Calculated properties

At the PET-MAD-S 1.6 (machine-learned potential) level, AlPS2Se2 (space group P1) shows an average volume per atom of 24.9 Å³/atom.
According to PET-MAD-S 1.6 (machine-learned potential), LaAl2Si2 (space group P-3m1) has an average volume per atom of 21.9 Å³/atom.
At the TM level, Ga4SnAs2Se (space group I-42m, No. 121) shows an average volume per atom of 24.6 Å³/atom.
At the DFT-r2SCAN level, YScCuNi (space group F-43m) shows an average volume per atom of 18.1 Å³/atom.
According to DFT-r2SCAN, FePb (space group Cmmm) has an average volume per atom of 20.6 Å³/atom.
At the r2SCAN+rVV10 level, TiZrTaSe6 (space group P3m1) shows an average volume per atom of 23.2 Å³/atom.
According to PET-OMAD-S (machine-learned potential), Y2ZrAs3 (space group I4/mmm, No. 139) has an average volume per atom of 22.1 Å³/atom.
At the DFT-HSE06 level, YNi3Ag2 (space group P6/mmm) shows an average volume per atom of 16.0 Å³/atom.
According to PET-OMat-S (machine-learned potential), BaAg2GeSSe3 (space group P1) (-2% uniaxial strain along [100]) has an average volume per atom of 27.0 Å³/atom.
According to MACE-MPA-0 (machine-learned potential), WRu2Cu (space group Fm-3m, No. 225) has an average volume per atom of 14.0 Å³/atom.
According to non-SCC DFTB (tight binding), moganite (SiO2) (space group C2/c, No. 15) ((100) plane strained biaxially by +3%) (remark: doubtful) has an average volume per atom of 13.3 Å³/atom. When unstrained SiO2 (C2/c) is measured, the volume is 12.67 Å³/atom (298 K, diffraction).
At the DFT-PBEsol level, Ba2PbV6O18 (space group C222, No. 21) shows an average volume per atom of 15.2 Å³/atom.